DFT results

* orthorhombic CaAg2SiS4 in I222, orthorhombic: MACE-MPA-0 (machine-learned potential) volume per atom 21.3 Å3/atom
* Ti3Pt in Pm-3n, at 3 GPa: DFT (r2SCAN) volume per atom 15.6 Å3/atom [expt.: Ti3Pt (Pm-3n) at ambient pressure: volume = 15.91 Å³/atom (diffraction)]
* rhombohedral AgErTe2 in R-3m, rhombohedral: MACE-MPA-0 (machine-learned potential) volume per atom 29.4 Å3/atom
* orthorhombic silicon carbide in Pnnm, orthorhombic, 6 GPa: DFT (LDA) volume per atom 10.4 Å3/atom [expt.: SiC (24-layer polytype, R3m) at ambient pressure: volume = 10.37 Å³/atom (diffraction)]
* Al2S2Te in I41md: r2SCAN+D4 volume per atom 25.2 Å3/atom
* orthorhombic Ta2HfAsP2 in Amm2, orthorhombic: DFT (r2SCAN) volume per atom 17.1 Å3/atom
* monoclinic Zn7S4TeSe2 in Cm, monoclinic: hybrid DFT (HSE06) volume per atom 22.0 Å3/atom
* orthorhombic Mg2ZnCdTi2O8 in Imm2, orthorhombic: hybrid DFT (HSE06) volume per atom 11.2 Å3/atom
* Mg2GaSi in Amm2: DFT (r2SCAN) volume per atom 19.2 Å3/atom
* rock salt tin telluride: rVV10+SOC volume per atom 33.7 Å3/atom [expt.: volume = 31.11 Å³/atom (diffraction)]
* monoclinic PtTeBr2 in P2_1/m, monoclinic: r2SCAN+rVV10 volume per atom 28.6 Å3/atom
* rhombohedral CuSiSbS in R3m, rhombohedral: DFT (r2SCAN) volume per atom 21.8 Å3/atom